Relaxed structures from a DFT study of Pt on In's site in InAs (F-43m)

They can include metastable forms and reference structures, such as a clean host or a free molecule. Learned potentials proposed many of the starting structures, and made any amorphous part.

A periodic cell (As64In63Pt, charge +1), relaxed in r2SCAN+rVV10:
128
Lattice="-12.1647 0 12.1647 0 12.1647 12.1647 -12.1647 12.1647 0" pbc="T T T"
In -3.02 0.017 3.025
In -9.127 6.101 3.035
In -3.033 6.052 3.031
In -6.068 9.105 3.042
In -12.16 9.183 3.024
In -12.151 15.164 3.025
In -9.116 12.165 3.054
As -4.561 4.552 4.56
As -7.602 7.604 4.565
As -10.633 10.654 4.58
As -13.675 13.682 4.573
In -6.082 0.019 6.083
In -12.164 6.095 6.076
In -6.083 6.072 6.081
In -15.202 9.141 6.089
In -9.122 9.105 6.1
In -3.044 9.103 6.064
In -6.083 12.145 6.082
In -12.157 12.169 6.104
In -15.2 15.215 6.093
In -9.12 15.221 6.1
As -7.605 4.553 7.604
As -10.647 7.59 7.617
As -4.566 7.604 7.599
As -13.678 10.647 7.617
As -7.607 10.645 7.609
As -16.719 13.689 7.611
As -10.639 13.699 7.615
As -13.677 16.741 7.612
In -9.143 0.031 9.14
In -15.207 6.083 9.123
In -9.131 6.054 9.134
In -3.038 6.101 9.127
In -18.247 9.143 9.13
In -12.165 9.118 9.136
In -6.096 9.106 9.123
In -15.196 12.171 9.135
In -9.128 12.168 9.129
In -18.236 15.217 9.129
In -12.159 15.219 9.135
In -6.097 15.219 9.123
As -13.681 7.589 10.649
As -7.614 7.592 10.647
As -10.645 10.645 10.646
As -4.573 10.656 10.632
As -7.612 13.697 10.641
As -10.646 16.753 10.647
As -13.683 19.805 10.649
As -10.653 4.525 10.652
As -16.715 10.647 10.653
As -19.756 13.687 10.654
As -13.679 13.697 10.65
As -16.717 16.741 10.651
Pt -12.179 0.038 12.176
In -18.255 6.095 12.162
In -12.164 6.062 12.165
In -6.076 6.094 12.166
In -15.196 9.118 12.165
In -9.134 9.118 12.165
In -21.323 9.197 12.179
In -3.018 9.185 12.159
In -18.229 12.169 12.173
In -12.165 12.167 12.165
In -6.1 12.168 12.157
In -21.302 15.17 12.178
In -15.196 15.218 12.17
In -9.135 15.218 12.159
In -3.019 15.161 12.15
In -12.165 18.276 12.164
As -22.891 13.55 13.587
As -13.57 22.946 13.575
As -13.674 4.523 13.676
As -16.714 7.59 13.682
As -10.647 7.588 13.681
As -13.684 10.645 13.684
As -7.613 10.645 13.677
As -19.753 10.658 13.7
As -16.717 13.698 13.689
As -10.649 13.696 13.679
As -4.567 13.68 13.675
As -19.77 16.721 13.688
As -7.611 16.739 13.677
As -13.682 16.752 13.681
As -16.711 19.805 13.678
As -10.651 19.805 13.684
In -12.164 9.117 15.194
In -6.084 9.141 15.202
In -15.202 12.167 15.2
In -9.133 12.169 15.195
In -18.232 15.22 15.207
In -12.171 15.218 15.194
In -6.09 15.214 15.197
In -21.284 18.248 15.208
In -15.198 18.279 15.197
As -13.682 7.589 16.713
As -16.722 10.645 16.72
As -10.65 10.645 16.713
As -19.761 13.708 16.733
As -13.689 13.697 16.715
As -7.608 13.688 16.716
As -22.804 16.718 16.722
As -10.652 16.741 16.715
As -16.721 16.757 16.72
As -19.768 19.782 16.727
As -13.681 19.804 16.714
As -16.717 22.818 16.719
In -9.127 9.142 18.245
In -12.172 12.168 18.225
In -15.208 15.22 18.229
In -9.127 15.217 18.231
In -18.245 18.267 18.248
In -12.161 6.095 18.255
As -13.699 10.655 19.748
As -16.733 13.708 19.759
As -10.653 13.688 19.751
As -13.689 16.722 19.767
As -19.772 16.76 19.775
As -22.817 19.814 19.789
As -16.727 19.782 19.773
As -19.781 22.824 19.781
In -12.178 9.193 21.316
In -15.214 12.165 21.275
In -12.176 15.172 21.296
In -21.296 18.283 21.298
As -16.72 16.718 22.806
As -19.791 19.816 22.821
As -13.582 13.551 22.884
As -22.934 22.982 22.927

A periodic cell (As64In63Pt, charge -1), relaxed in r2SCAN+rVV10:
128
Lattice="-12.1647 0 12.1647 0 12.1647 12.1647 -12.1647 12.1647 0" pbc="T T T"
In -6.123 9.139 3.026
In -15.109 12.129 2.982
In -9.219 12.197 2.982
As -4.555 4.554 4.558
As -7.603 7.589 4.56
As -10.64 10.629 4.558
As -13.68 13.695 4.56
In -12.159 6.086 6.078
In -6.081 6.065 6.081
In -0.006 6.083 6.083
In -9.11 9.122 6.082
In -3.051 9.129 6.084
In -12.158 12.164 6.066
In -15.211 15.186 6.085
As -7.609 4.553 7.607
As -10.638 7.605 7.604
As -4.559 7.588 7.603
As -7.583 10.64 7.607
As -13.684 10.651 7.598
As -16.745 13.683 7.615
As -10.633 13.681 7.596
As -13.686 16.714 7.601
In -15.219 6.102 9.117
In -9.117 6.085 9.131
In -12.166 9.13 9.12
In -6.045 9.133 9.135
In -15.214 12.162 9.126
In -9.109 12.166 9.121
In -18.288 15.177 9.148
In -12.157 15.197 9.118
In -15.214 18.221 9.13
As -10.653 4.569 10.638
As -13.689 7.615 10.644
As -7.588 7.613 10.644
As -10.638 10.648 10.641
As -16.746 10.654 10.649
As -4.504 10.651 10.65
As -13.687 13.684 10.644
As -7.581 13.68 10.641
As -16.746 16.706 10.65
As -10.636 16.716 10.642
As -13.678 19.746 10.631
As -19.834 13.668 10.663
In -15.133 3.019 12.126
Pt -24.293 12.163 12.146
In -9.206 21.309 12.122
In -9.222 2.993 12.2
In -12.168 6.088 12.167
In -15.218 9.133 12.162
In -9.111 9.133 12.167
In -18.288 12.162 12.172
In -12.164 12.164 12.165
In -6.041 12.167 12.161
In -15.217 15.193 12.171
In -9.111 15.195 12.159
In -18.245 18.248 12.171
In -12.164 18.233 12.165
In -15.101 21.333 12.182
As -23.031 13.622 13.617
As -13.489 22.916 13.589
As -13.689 4.579 13.695
As -16.746 7.619 13.684
As -10.64 7.615 13.683
As -19.833 10.646 13.671
As -13.69 10.648 13.687
As -7.582 10.654 13.68
As -16.746 13.678 13.687
As -10.641 13.684 13.685
As -4.503 13.679 13.669
As -19.798 16.713 13.671
As -13.691 16.715 13.687
As -7.583 16.709 13.68
As -10.641 19.744 13.691
As -16.691 19.792 13.663
In -15.216 6.096 15.199
In -9.11 6.101 15.208
In -12.163 9.13 15.211
In -15.218 12.166 15.208
In -9.116 12.163 15.205
In -24.313 15.236 15.223
In -18.267 15.211 15.202
In -12.171 15.197 15.211
In -6.047 15.179 15.187
In -9.114 18.22 15.201
In -15.208 18.251 15.2
In -18.214 21.3 15.2
In -12.172 21.286 15.187
As -13.691 7.609 16.728
As -16.746 10.64 16.72
As -10.644 10.652 16.732
As -19.796 13.674 16.7
As -13.695 13.681 16.732
As -7.591 13.685 16.721
As -16.738 16.73 16.717
As -10.643 16.714 16.731
As -22.789 16.751 16.739
As -19.75 19.79 16.718
As -13.687 19.766 16.724
As -16.696 22.833 16.703
In -18.247 12.175 18.245
In -21.277 15.213 18.246
In -15.216 15.215 18.245
In -18.246 18.26 18.245
In -15.21 21.299 18.235
In -18.245 24.316 18.244
In -12.174 12.163 18.263
In -9.126 15.184 18.254
In -21.279 21.297 18.253
As -22.794 19.749 19.75
As -13.684 10.628 19.778
As -16.697 13.675 19.787
As -10.658 13.689 19.782
As -19.752 16.726 19.769
As -13.699 16.744 19.759
As -16.736 19.791 19.766
As -19.79 22.83 19.784
In -15.111 12.2 21.344
In -18.226 15.212 21.289
In -12.198 15.209 21.296
In -21.281 18.245 21.289
In -24.297 21.264 21.281
In -18.273 21.298 21.289
In -21.381 24.28 21.34
As -16.708 16.727 22.812
As -19.785 19.778 22.817
As -13.51 13.615 22.928
As -22.978 22.858 22.879
In -18.249 18.249 24.32

A periodic cell (As64In63Pt, atomic moments summing to 0.7 μB), relaxed in r2SCAN+rVV10:
128
Lattice="-12.1647 0 12.1647 0 12.1647 12.1647 -12.1647 12.1647 0" pbc="T T T"
In -3.038 6.065 3.037
In -6.085 9.114 3.041
In -12.163 9.174 3.001
In -15.173 12.161 3.014
As -4.561 4.55 4.562
As -7.603 7.593 4.565
As -10.638 10.647 4.563
As -13.681 13.685 4.563
In -6.081 0.002 6.082
In -12.165 6.085 6.079
In -6.083 6.065 6.083
In -15.202 9.133 6.077
In -9.122 9.111 6.086
In -3.042 9.113 6.081
In -12.162 12.165 6.083
In -6.083 12.155 6.083
In -15.203 15.2 6.088
In -12.162 18.249 6.088
As -7.608 4.549 7.607
As -10.645 7.594 7.609
As -4.563 7.593 7.602
As -13.681 10.644 7.606
As -7.602 10.638 7.604
As -16.727 13.683 7.611
As -10.64 13.687 7.604
As -13.682 16.728 7.608
In -9.129 6.061 9.131
In -18.252 9.13 9.124
In -12.166 9.119 9.128
In -6.082 9.112 9.123
In -15.205 12.161 9.129
In -9.122 12.164 9.124
In -18.254 15.196 9.135
In -12.16 15.206 9.127
In -15.202 18.249 9.129
As -13.684 7.596 10.648
As -7.607 7.594 10.645
As -10.643 10.642 10.644
As -4.558 10.647 10.637
As -13.684 13.686 10.646
As -7.601 13.686 10.642
As -16.727 16.726 10.648
As -10.643 16.732 10.645
As -13.676 19.784 10.645
As -10.653 4.538 10.653
As -16.728 10.644 10.65
As -19.781 13.673 10.653
Pt -12.166 0.016 12.169
In -12.169 6.068 12.171
In -15.206 9.12 12.166
In -9.126 9.12 12.166
In -2.996 9.175 12.164
In -18.253 12.16 12.174
In -12.165 12.162 12.165
In -6.078 12.164 12.162
In -21.324 15.159 12.183
In -15.206 15.204 12.169
In -9.125 15.205 12.162
In -6.087 18.249 12.162
In -18.243 18.25 12.166
In -12.165 18.254 12.166
As -22.928 13.565 13.595
As -13.573 22.953 13.576
As -13.683 4.539 13.686
As -16.726 7.596 13.687
As -10.645 7.597 13.684
As -19.778 10.641 13.69
As -13.686 10.642 13.686
As -7.603 10.644 13.68
As -16.728 13.685 13.689
As -10.645 13.686 13.684
As -4.556 13.683 13.681
As -19.779 16.714 13.683
As -13.686 16.73 13.685
As -7.605 16.727 13.683
As -16.704 19.794 13.674
As -10.645 19.783 13.679
In -12.165 9.119 15.205
In -6.072 9.132 15.203
In -21.309 12.176 15.185
In -15.207 12.163 15.207
In -9.126 12.161 15.203
In -24.31 15.173 15.187
In -18.244 15.212 15.208
In -12.169 15.205 15.204
In -6.082 15.199 15.201
In -21.283 18.249 15.21
In -9.127 18.248 15.202
In -15.201 18.264 15.2
As -13.686 7.595 16.724
As -16.728 10.639 16.726
As -10.648 10.644 16.725
As -19.771 13.69 16.722
As -13.689 13.686 16.727
As -7.607 13.683 16.725
As -22.806 16.722 16.722
As -16.724 16.741 16.722
As -10.648 16.726 16.726
As -19.762 19.777 16.723
As -13.675 19.793 16.707
As -16.714 22.818 16.716
In -12.173 12.16 18.248
In -15.209 15.213 18.242
In -18.245 18.259 18.247
In -9.122 9.129 18.25
In -21.285 15.213 18.252
In -9.132 15.196 18.25
As -13.688 10.64 19.773
As -16.72 13.69 19.77
As -10.652 13.674 19.777
As -19.766 16.738 19.769
As -13.685 16.714 19.778
As -22.81 19.785 19.778
As -16.723 19.777 19.766
As -19.775 22.815 19.775
In -15.182 12.174 21.305
In -18.248 15.212 21.287
In -12.18 15.159 21.321
In -15.209 18.249 21.286
In -21.289 18.261 21.291
In -24.307 21.33 21.319
In -21.32 24.305 21.317
As -16.719 16.721 22.809
As -19.779 19.786 22.814
As -13.59 13.562 22.925
As -22.923 22.934 22.919
In -15.18 15.171 24.31
In -21.324 21.331 24.307

A periodic cell (As27In26Pt, charge +1), relaxed in HSE06:
54
Lattice="9.1235 0 -9.1235 0 9.1235 -9.1235 9.1235 9.1235 0" pbc="T T T"
As 16.866 16.918 -16.868
As 10.633 10.4 -16.722
As 13.7 13.702 -16.741
In 9.15 6.166 -15.225
In 9.152 12.107 -15.205
As 13.687 10.699 -13.682
As 10.635 13.703 -13.668
As 16.741 13.7 -13.695
As 13.686 16.727 -13.683
As 10.665 7.598 -13.643
As 7.617 10.641 -13.65
In 6.086 6.078 -12.156
In 9.132 9.113 -12.134
In 12.153 12.188 -12.146
As 13.643 7.591 -10.665
As 16.731 10.373 -10.652
As 10.623 4.483 -10.62
As 7.612 7.579 -10.633
As 4.592 10.638 -10.627
As 10.637 10.657 -10.636
As 7.611 13.72 -10.639
As 13.675 13.699 -10.622
As 10.493 16.917 -10.512
Pt 9.123 0.159 -9.124
In 9.124 6.049 -9.122
In 3.011 6.168 -9.09
In 15.234 6.163 -9.147
In 6.111 9.112 -9.114
In 12.136 9.11 -9.133
In 3.031 12.102 -9.096
In 15.224 12.096 -9.133
In 9.121 12.187 -9.125
As 7.628 4.483 -7.621
As 4.599 7.6 -7.581
As 10.636 7.577 -7.611
As 13.651 10.634 -7.616
As 7.609 10.657 -7.61
As 10.632 13.717 -7.61
In 6.092 0.076 -6.084
In 3.033 3.076 -6.093
In 6.101 6.023 -6.107
In 12.164 6.077 -6.086
In 9.115 9.111 -6.111
In 6.098 12.187 -6.096
In 3.111 9.1 -6.007
As 4.562 4.549 -4.561
As 7.582 7.589 -4.608
As 10.632 10.637 -4.599
In 6.004 9.079 -3.124
In 3.034 0.076 -3.034
In 6.093 3.073 -3.027
In 3.019 6.023 -3.019
In 9.105 6.16 -3.023
In 9.11 12.101 -3.031

A periodic cell (As27In26Pt, charge -1), relaxed in HSE06 with forces of up to 0.13 eV/Å left:
54
Lattice="9.1235 0 -9.1235 0 9.1235 -9.1235 9.1235 9.1235 0" pbc="T T T"
As 16.943 16.714 -16.904
As 10.497 10.533 -16.836
As 13.675 13.7 -16.734
In 12.092 9.195 -15.257
In 15.324 18.232 -15.32
In 9.179 12.166 -15.249
In 15.17 12.162 -15.202
As 10.654 7.589 -13.708
As 7.625 10.638 -13.719
As 13.67 10.617 -13.699
As 10.653 13.7 -13.692
As 16.689 13.706 -13.7
As 13.673 16.808 -13.695
In 12.172 6.093 -12.161
In 9.129 9.106 -12.186
In 6.049 12.108 -12.183
In 12.176 12.162 -12.19
In 9.095 15.18 -12.158
In 15.172 15.238 -12.187
In 15.249 9.196 -12.139
In 18.178 12.185 -12.145
As 10.638 4.559 -10.653
As 7.591 7.607 -10.65
As 13.724 7.598 -10.659
As 10.653 10.627 -10.661
As 7.578 13.619 -10.668
As 13.668 13.706 -10.659
As 4.505 10.631 -10.619
As 16.837 10.554 -10.575
As 10.41 16.72 -10.478
In 15.252 12.166 -9.196
In 12.094 3.029 -9.063
In 9.118 6.081 -9.129
In 6.048 9.106 -9.117
In 12.187 9.108 -9.141
Pt 18.217 9.12 -9.147
In 9.118 12.133 -9.129
In 6.125 15.198 -9.132
In 12.105 15.203 -9.122
As 7.595 4.558 -7.608
As 4.511 7.598 -7.599
As 10.642 7.609 -7.61
As 7.578 10.628 -7.6
As 13.728 10.633 -7.641
As 10.657 13.616 -7.589
In 6.066 6.092 -6.096
In 12.18 6.105 -6.074
In 9.106 9.109 -6.073
In 12.19 12.109 -6.071
In 9.139 15.179 -6.1
As 4.558 4.545 -4.567
As 7.579 7.593 -4.552
As 10.605 10.643 -4.541
In 12.03 9.112 -2.94

A periodic cell (As27In26Pt, charge +3), relaxed in HSE06:
54
Lattice="9.1235 0 -9.1235 0 9.1235 -9.1235 9.1235 9.1235 0" pbc="T T T"
As 10.445 10.488 -16.866
As 16.823 16.849 -16.791
As 13.666 13.661 -16.734
As 13.677 10.659 -13.694
As 10.652 13.655 -13.702
As 16.703 13.661 -13.692
As 13.677 16.676 -13.697
As 10.631 7.607 -13.649
As 7.59 10.628 -13.629
In 6.092 6.075 -12.153
In 12.148 12.145 -12.151
In 9.117 9.113 -12.117
As 13.688 13.661 -10.656
As 10.626 4.571 -10.648
As 7.587 7.59 -10.637
As 13.683 7.612 -10.646
As 4.557 10.619 -10.641
As 10.64 10.641 -10.637
As 7.612 13.684 -10.641
As 10.536 16.841 -10.602
As 16.9 10.499 -10.521
In 6.089 3.029 -9.068
In 3.032 6.086 -9.094
In 9.113 6.094 -9.129
In 6.086 9.112 -9.127
In 12.142 9.109 -9.134
In 9.114 12.146 -9.133
Pt 9.114 18.155 -9.141
As 7.598 4.569 -7.612
As 4.543 7.612 -7.617
As 10.638 7.591 -7.623
As 7.588 10.642 -7.626
As 13.668 10.618 -7.621
As 10.618 13.682 -7.627
In 9.022 3.044 -6.053
In 3.049 3.068 -6.115
In 0.056 6.082 -6.062
In 6.042 6.075 -6.086
In 12.139 6.072 -6.113
In 3.019 9.082 -6.076
In 9.11 9.114 -6.143
In 6.082 12.148 -6.112
In 6.055 0.07 -6.043
As 4.551 4.548 -4.569
As 7.598 7.605 -4.611
As 10.636 10.629 -4.632
In 3.055 0.068 -3.097
In 0.083 3.046 -3.083
In 9.059 6.077 -3.079
In 6.089 9.081 -3.057
In 6.054 3.069 -3.02
In 3.062 6.073 -3.046
In 3.011 3.026 -0.066
In 6.079 6.087 -0.045

A periodic cell (As27In26Pt, charge -3), relaxed in HSE06:
54
Lattice="9.1235 0 -9.1235 0 9.1235 -9.1235 9.1235 9.1235 0" pbc="T T T"
In 12.096 12.089 -18.168
In 15.248 15.267 -18.152
As 10.466 10.477 -16.91
As 13.671 13.661 -16.75
As 16.793 16.861 -16.795
In 12.086 9.227 -15.289
In 9.203 12.086 -15.283
In 18.156 15.266 -15.251
In 15.177 12.175 -15.174
In 12.162 15.157 -15.204
In 15.212 18.196 -15.216
As 10.637 7.615 -13.723
As 13.682 10.598 -13.689
As 7.588 10.662 -13.704
As 10.612 13.662 -13.701
As 16.752 13.662 -13.671
As 13.684 16.683 -13.685
In 9.118 9.132 -12.19
In 12.189 12.174 -12.201
In 15.21 15.162 -12.166
In 12.151 6.129 -12.149
In 15.281 9.233 -12.081
In 18.171 12.089 -12.088
In 9.218 15.27 -12.114
In 12.16 18.194 -12.149
As 10.655 4.535 -10.652
As 4.553 10.663 -10.656
As 7.604 7.594 -10.646
As 13.719 7.618 -10.634
As 10.643 10.655 -10.649
As 7.611 13.748 -10.634
As 13.699 13.66 -10.628
As 10.581 16.86 -10.569
As 16.898 10.485 -10.462
In 15.272 12.093 -9.195
In 12.129 15.261 -9.216
In 9.124 6.045 -9.122
In 6.066 9.132 -9.125
In 12.182 9.133 -9.117
In 9.125 12.203 -9.122
Pt 9.122 18.117 -9.124
As 7.592 4.536 -7.592
As 4.53 7.614 -7.61
As 10.643 7.595 -7.599
As 7.604 10.654 -7.597
As 13.693 10.664 -7.588
As 10.64 13.746 -7.61
In 3.025 3.079 -6.092
In 6.1 6.128 -6.09
In 9.13 9.132 -6.052
As 4.563 4.599 -4.559
As 7.61 7.619 -4.519
As 10.661 10.662 -4.54
In 6.104 3.079 -3.024

A periodic cell (As27In26Pt, charge -2, net moment 1 μB), relaxed in HSE06:
54
Lattice="9.1235 0 -9.1235 0 9.1235 -9.1235 9.1235 9.1235 0" pbc="T T T"
In 12.109 12.134 -18.176
In 15.253 15.229 -18.198
As 16.88 16.789 -16.866
As 10.517 10.536 -16.844
As 13.681 13.686 -16.732
In 12.103 9.204 -15.261
In 9.191 12.137 -15.254
In 15.286 18.206 -15.279
In 15.18 12.167 -15.184
In 12.18 15.201 -15.191
In 18.208 15.224 -15.242
As 10.645 7.601 -13.714
As 7.609 10.65 -13.711
As 13.683 10.608 -13.687
As 10.641 13.687 -13.688
As 16.722 13.69 -13.685
As 13.683 16.764 -13.686
In 12.163 6.113 -12.152
In 9.127 9.122 -12.186
In 6.078 12.151 -12.164
In 12.187 12.167 -12.19
In 15.19 15.206 -12.178
In 15.266 9.203 -12.109
In 18.184 12.147 -12.12
In 9.169 15.226 -12.122
In 12.087 18.207 -12.087
As 10.652 10.642 -10.651
As 10.65 4.552 -10.647
As 7.598 7.604 -10.647
As 13.724 7.605 -10.64
As 4.531 10.647 -10.635
As 7.596 13.68 -10.65
As 13.683 13.69 -10.643
As 16.844 10.552 -10.538
As 10.493 16.793 -10.497
In 15.257 12.142 -9.19
In 12.12 15.229 -9.163
In 9.124 6.07 -9.122
In 6.059 9.122 -9.118
In 12.19 9.123 -9.124
Pt 18.237 9.132 -9.129
In 9.125 12.171 -9.12
As 7.599 4.552 -7.597
As 4.527 7.604 -7.6
As 10.649 7.604 -7.599
As 7.595 10.642 -7.594
As 13.719 10.649 -7.61
As 10.655 13.677 -7.591
In 3.055 3.028 -6.074
In 6.091 6.112 -6.086
In 9.124 9.124 -6.058
As 4.565 4.574 -4.558
As 7.606 7.603 -4.528
As 10.639 10.652 -4.533

A periodic cell (As27In26Pt, charge -1, net moment 2 μB), relaxed in HSE06:
54
Lattice="9.1235 0 -9.1235 0 9.1235 -9.1235 9.1235 9.1235 0" pbc="T T T"
In 12.139 12.105 -18.189
In 15.249 15.273 -18.217
As 16.846 16.882 -16.853
As 10.606 10.491 -16.756
As 13.695 13.694 -16.742
In 9.094 6.153 -15.248
In 6.115 9.126 -15.234
In 12.178 9.141 -15.19
In 9.181 12.108 -15.225
In 15.204 12.182 -15.2
In 12.171 15.191 -15.201
As 10.651 7.594 -13.678
As 7.606 10.647 -13.68
As 13.685 10.657 -13.684
As 10.631 13.695 -13.675
As 16.744 13.693 -13.691
As 13.687 16.73 -13.684
In 9.126 9.118 -12.162
In 15.189 9.132 -12.183
In 6.091 12.179 -12.152
In 12.169 12.183 -12.165
In 15.203 15.191 -12.165
In 12.144 6.059 -12.145
In 18.202 12.102 -12.136
In 9.155 15.271 -12.125
As 13.677 7.591 -10.652
As 10.637 4.502 -10.635
As 7.608 7.585 -10.638
As 16.763 10.473 -10.612
As 4.564 10.645 -10.638
As 10.642 10.65 -10.642
As 7.605 13.716 -10.643
As 13.679 13.693 -10.622
As 10.514 16.88 -10.527
In 15.239 12.1 -9.167
Pt 9.127 0.124 -9.122
In 9.125 6.043 -9.122
In 2.994 6.153 -9.149
In 6.084 9.117 -9.12
In 12.164 9.116 -9.126
In 9.122 12.187 -9.124
As 7.613 4.502 -7.608
As 4.566 7.595 -7.595
As 10.64 7.584 -7.606
As 13.679 10.643 -7.606
As 7.603 10.65 -7.604
As 10.638 13.716 -7.605
In 3.033 3.059 -6.091
In 6.101 6.059 -6.102
In 9.12 9.116 -6.083
As 4.561 4.561 -4.561
As 7.595 7.59 -4.57
As 10.642 10.644 -4.569
In 3.011 0.002 -3.01

A periodic cell (As27In26Pt, net moment 3 μB), relaxed in HSE06 with forces of up to 0.12 eV/Å left:
54
Lattice="9.1235 0 -9.1235 0 9.1235 -9.1235 9.1235 9.1235 0" pbc="T T T"
As 10.515 10.524 -16.861
As 16.795 16.821 -16.797
As 13.671 13.668 -16.734
In 9.112 6.113 -15.217
In 12.133 9.15 -15.239
In 15.201 12.17 -15.202
As 10.643 7.611 -13.688
As 7.601 10.644 -13.675
As 13.684 10.642 -13.687
As 10.635 13.67 -13.697
As 16.732 13.672 -13.676
As 13.685 16.703 -13.685
In 6.092 6.073 -12.155
In 9.129 9.126 -12.157
In 12.168 12.17 -12.169
In 15.237 9.151 -12.13
In 9.14 15.235 -12.148
As 10.648 4.563 -10.651
As 7.609 7.598 -10.64
As 13.686 7.611 -10.641
As 4.576 10.643 -10.646
As 10.643 10.651 -10.642
As 7.611 13.706 -10.635
As 13.695 13.671 -10.638
As 10.576 16.821 -10.57
As 16.849 10.533 -10.516
In 6.109 3.013 -9.112
In 3.032 6.112 -9.13
In 9.124 6.072 -9.122
In 15.218 6.11 -9.109
In 6.092 9.123 -9.119
In 12.158 9.125 -9.123
In 9.124 12.175 -9.121
Pt 9.119 18.183 -9.126
As 7.598 4.562 -7.596
As 4.562 7.611 -7.602
As 10.638 7.599 -7.606
As 13.672 10.645 -7.598
As 7.604 10.65 -7.603
As 10.637 13.705 -7.609
In 6.086 0.016 -6.083
In 9.122 3.007 -6.113
In 3.033 3.067 -6.086
In 6.08 6.096 -6.071
In 12.157 6.071 -6.088
In 9.121 9.125 -6.086
As 4.563 4.564 -4.56
As 7.605 7.612 -4.555
As 10.646 10.643 -4.571
In 3.04 0.015 -3.035
In 0.005 3.011 -3.011
In 6.094 3.067 -3.032
In 3.049 6.096 -3.046
In 3.012 3.008 -0.009

A periodic cell (As27In26Pt, net moment 1 μB), relaxed in HSE06:
54
Lattice="9.1235 0 -9.1235 0 9.1235 -9.1235 9.1235 9.1235 0" pbc="T T T"
In 12.132 12.136 -18.201
As 16.886 16.817 -16.895
As 10.587 10.502 -16.76
As 13.697 13.702 -16.734
In 12.167 9.156 -15.196
In 9.168 12.144 -15.223
In 15.202 12.173 -15.203
In 12.168 15.206 -15.205
As 10.652 7.606 -13.68
As 7.621 10.645 -13.689
As 13.689 10.654 -13.681
As 10.645 13.702 -13.672
As 16.731 13.697 -13.693
As 13.686 16.748 -13.684
In 6.08 6.082 -12.163
In 12.154 6.078 -12.152
In 9.128 9.12 -12.159
In 15.204 9.145 -12.173
In 12.17 12.172 -12.164
In 18.221 12.134 -12.136
As 13.683 7.604 -10.653
As 7.589 13.667 -10.659
As 10.635 4.531 -10.631
As 7.604 7.596 -10.643
As 16.795 10.467 -10.593
As 4.549 10.638 -10.621
As 10.643 10.648 -10.643
As 13.678 13.696 -10.63
As 10.457 16.814 -10.506
Pt 9.14 0.069 -9.112
In 3.002 6.127 -9.107
In 9.124 6.074 -9.123
In 6.088 9.119 -9.118
In 12.161 9.118 -9.129
In 15.246 12.128 -9.146
In 9.123 12.172 -9.123
As 7.617 4.532 -7.609
As 4.558 7.611 -7.597
As 10.642 7.597 -7.604
As 7.603 10.648 -7.603
As 13.69 10.638 -7.618
As 10.653 13.671 -7.591
In 6.139 0.03 -6.13
In 3.058 3.044 -6.07
In 0.016 6.119 -6.106
In 6.087 6.079 -6.098
In 9.118 9.119 -6.085
As 4.564 4.57 -4.559
As 7.59 7.6 -4.572
As 10.631 10.644 -4.563
In 2.987 0.03 -2.991
In 6.067 3.033 -3.048
In 9.105 6.106 -3.027
In 6.111 6.115 -0.017

A periodic cell (As27In26Pt, charge +1), relaxed in DD-RSH-CAM:
54
Lattice="9.1235 0 -9.1235 0 9.1235 -9.1235 9.1235 9.1235 0" pbc="T T T"
As 16.868 16.927 -16.87
As 10.632 10.391 -16.723
As 13.701 13.703 -16.744
In 9.146 6.171 -15.229
In 9.159 12.102 -15.209
As 7.617 10.642 -13.651
As 13.687 10.705 -13.682
As 10.632 13.704 -13.668
As 16.744 13.701 -13.695
As 13.686 16.727 -13.683
As 10.666 7.596 -13.644
In 6.086 6.077 -12.156
In 9.131 9.112 -12.136
In 12.151 12.19 -12.144
As 13.644 7.59 -10.664
As 16.73 10.365 -10.653
As 10.622 4.478 -10.619
As 7.612 7.578 -10.633
As 4.591 10.639 -10.626
As 10.637 10.657 -10.636
As 7.611 13.723 -10.639
As 13.675 13.7 -10.618
As 10.492 16.926 -10.509
Pt 9.121 0.159 -9.126
In 9.124 6.047 -9.122
In 3.007 6.173 -9.094
In 15.238 6.168 -9.143
In 6.11 9.112 -9.114
In 12.137 9.11 -9.133
In 3.027 12.097 -9.089
In 15.228 12.091 -9.139
In 9.121 12.188 -9.125
As 7.63 4.478 -7.622
As 4.598 7.598 -7.581
As 10.635 7.577 -7.611
As 13.652 10.635 -7.616
As 7.609 10.657 -7.61
As 10.632 13.72 -7.61
In 6.093 0.073 -6.085
In 3.032 3.076 -6.093
In 6.103 6.021 -6.109
In 12.164 6.077 -6.086
In 9.115 9.111 -6.11
In 6.099 12.189 -6.097
In 3.113 9.102 -6.005
As 4.562 4.549 -4.561
As 7.582 7.587 -4.607
As 10.632 10.639 -4.598
In 6.002 9.079 -3.126
In 3.034 0.073 -3.033
In 6.093 3.073 -3.026
In 3.017 6.021 -3.017
In 9.109 6.165 -3.019
In 9.104 12.096 -3.027

A periodic cell (As27In26Pt, charge -1), relaxed in DD-RSH-CAM with forces of up to 0.14 eV/Å left:
54
Lattice="9.1235 0 -9.1235 0 9.1235 -9.1235 9.1235 9.1235 0" pbc="T T T"
In 12.091 12.151 -18.181
As 16.945 16.713 -16.904
As 10.489 10.528 -16.844
As 13.676 13.702 -16.735
In 12.088 9.201 -15.261
In 9.184 12.165 -15.251
In 15.327 18.231 -15.323
In 15.169 12.162 -15.202
As 10.656 7.591 -13.71
As 7.627 10.64 -13.721
As 13.669 10.614 -13.7
As 10.653 13.703 -13.691
As 16.687 13.709 -13.701
As 13.672 16.815 -13.695
In 12.172 6.093 -12.16
In 9.129 9.106 -12.187
In 6.047 12.105 -12.184
In 12.177 12.162 -12.191
In 9.095 15.181 -12.158
In 15.17 15.241 -12.188
In 15.253 9.202 -12.136
In 18.173 12.185 -12.144
As 10.639 4.557 -10.654
As 13.726 7.6 -10.661
As 10.654 10.627 -10.661
As 7.576 13.617 -10.669
As 13.667 13.708 -10.659
As 7.591 7.607 -10.649
As 4.503 10.632 -10.618
As 16.844 10.552 -10.569
As 10.409 16.719 -10.477
In 15.254 12.166 -9.201
In 9.118 6.078 -9.129
In 6.047 9.106 -9.117
In 12.188 9.107 -9.141
In 9.118 12.134 -9.129
In 6.127 15.2 -9.132
In 12.104 15.204 -9.122
As 7.594 4.555 -7.607
As 4.508 7.599 -7.597
As 10.642 7.609 -7.611
As 7.578 10.628 -7.599
As 13.731 10.634 -7.643
As 10.659 13.615 -7.588
In 6.066 6.093 -6.096
In 12.181 6.108 -6.074
In 9.106 9.108 -6.072
In 12.192 12.106 -6.07
In 9.14 15.179 -6.1
As 4.558 4.546 -4.567
As 7.577 7.595 -4.55
As 10.603 10.645 -4.539
In 12.027 9.11 -2.936
Pt 9.092 9.109 -0.024
